Calculations on ordered Sn0.75Si0.25O2 in R-3, rhombohedral (in the Sn3GeO8 lattice) with PBE yield a minimum optical phonon frequency ω_min at the Γ point (imaginary modes negative) of 87.12 1/cm.
With r2SCAN, we obtain for Zn4SnSiO8 in F-43m, cubic (+1.2% shear, axes [110] and [001]) (remark: doubtful) a harmonic average of the effective mass of holes over crystal directions of 2.371 m_e.
Calculations on BN in P-6m2 with vdW-DF (remark: without LO-TO splitting) yield a top zone-centre optical mode of 1352 1/cm. Experiment gives BN (hexagonal, AA' stacking, P63/mmc) a highest zone-centre phonon of 1367 cm⁻¹ (infrared spectroscopy).
Calculations on ZnTe in F-43m (+3% biaxial strain in the (001) plane) with PBE+D3(BJ) yield a theoretical lowest direct band-gap energy E_dir of 1.068 eV. When unstrained ZnTe (F-43m) is measured, the band gap is 2.39 eV (2 K).